According to rev-vdW-DF2, Zn4Cu4Hf (space group I4/mmm) has a mean density of states in a window of roughly ±0.2 eV centred on E_F of 0.307 states/eV per atom.
At the HSE06 level, a substitutional Zn impurity at the Nb site in A15 AlNb3 (space group Pm-3n) (1/24 substitution) shows an energy of substitution of -0.32 eV.
According to optB88-vdW, Ag substituting for Au in CoAuSn6 (space group R-3) (1 in 4) has a mean density of states in a window of roughly ±0.4 eV centred on E_F of 0.531 states/eV per atom.
According to HSE06, a neutral Ge vacancy in La6SiGe2Se3 (space group C2/m) (36-atom simulation cell) (remark: doubtful: a missing or small moment may come from starting with too little spin, or none) has a net spin magnetisation per cell of 0.000 μ_B and a maximum local spin moment of 0.001 μ_B.
According to rMS-RPBEl, a neutral Ti vacancy (next to 12 Fe and 4 Ti) in AlFe8Ti3 (space group P3m1) (36 atoms per supercell, pure elements as reference) (remark: doubtful: it includes the strain energy of another functional's geometry) has an E_form of 4.19 eV.
According to GAM, Ni9Pd3Co2Mn (space group Cm) (remark: doubtful: it includes the strain energy of another functional's geometry) has a ΔE_mix vs. R3m CoPdNi3 and R3m MnPdNi3 of -31.87 meV atom⁻¹.
At the vdW-DF level, the (010) Sc5YP6 surface (space group C2/m) (thickness t = 16.9 Å) shows an electron work function of 4.08 eV.
At the PBEsol level, the (110) surface of HfNbMn2 (space group Fm-3m) (6.5 Å film) shows a γ_surf of 2.63 J/m².
According to r2SCAN, a neutral O vacancy (next to 1 Ir and 1 W) in WIrO5 (space group Amm2) (28 atoms per supercell, pure elements as reference) has an E_form of 3.72 eV.
At the rVV10 level, a two-dimensional structure of SbSeCl (space group P6_3mc) (2-layer-thick film) (remark: doubtful) shows a valence band maximum below the vacuum level of 6.91 eV.
At the SOGGA level, breyite (CaSiO3) shows an enthalpy of formation of -3.05 eV atom⁻¹. In experiments on CaSiO3 (P-1), the formation enthalpy is -1635 kJ/mol (298 K, Kubaschewski's thermochemical tables).
At the r2SCAN level, NbTa2Hf3N6 (space group P3m1) shows a cell length a of 3.040 Å and a lattice constant c of 16.61 Å.
According to PBEsol, RhWTi2 (space group P4/mmm) has a mean density of states in a window of roughly ±0.2 eV centred on E_F of 0.666 states/eV per atom, a Fermi-surface average of v_F of 3.895 10⁵ m/s, a polycrystalline shear modulus in the Voigt-Reuss-Hill approximation of 78.21 GPa, a Young's modulus E in the Hill approximation of 208.7 GPa, an elastic tensor component C11 of 291.3 GPa and an elastic tensor component C12 of 198.9 GPa.
According to PBEsol, IrRu2O6 (space group P-3m1) has a compression modulus of 318 GPa.
According to r2SCAN, a substitutional Zn impurity at the Sn site in SnRh3 (space group Pm-3m) (11.1% Zn substitution) has a cell length a of 3.910 Å, an average distance from the impurity site to the 12 nearest atoms of 2.724 Å and a relative change in volume per atom of -1.003 %.
According to HISS, a substitutional Sb impurity at the Si site (6-fold site) in MoTaSi (space group P-62m) (1/9 substitution) has a mean density of states in a window of roughly ±0.4 eV centred on E_F of 0.204 states/eV per atom.
At the MGGAC level, MnBa2O3 (space group C2/c) (remark: not the ground state) shows a maximum local spin moment of 4.359 μ_B.
At the r2SCAN+rVV10 level, Cr substituting for V in tetragonal zircon BiVO4 (space group I41/amd) (1 in 6) shows a net spin magnetisation per cell of 1 μ_B and a maximum local spin moment of 0.916 μ_B.
At the HSE06 level, the (100) PbLi2GeSe4 surface (space group I-42m) (thickness t = 10.3 Å) shows a γ_surf of 0.30 J/m².
At the HSE06 level, the (100) GaAg2BO4 surface (space group I-4) (thickness t = 4.8 Å) shows a calculated minimum vertical band gap of 3.066 eV.
According to PBEsol, a substitutional Au impurity at the Pt site in CuPdPtFe (space group I-4m2) (1/8 substitution) has a mean density of states in a window of roughly ±0.4 eV centred on E_F of 0.583 states/eV per atom, a spin polarization near the Fermi level of -47.44 %, a net spin magnetisation per cell of 30.3 μ_B and a maximum local spin moment of 3.179 μ_B.
According to HSE06, the (100) In5Rh2 surface (space group C2/m) (thickness t = 13.2 Å) has a calculated E_gap of 0.00 eV.
According to PET-OMAD-S (machine-learned potential), InAgIrMg (space group F-43m) has a polycrystalline shear modulus in the Voigt-Reuss-Hill approximation of 26.90 GPa, a Young's modulus E in the Hill approximation of 75.26 GPa, an elastic tensor component C11 of 128.1 GPa, an elastic tensor component C12 of 122.3 GPa, an elastic tensor component C44 of 76.44 GPa and a ν (Hill average) of 0.399.
According to PBEsol, SrCa3Ge2S8 (space group C2) has an electron effective mass m* of 0.57 m₀.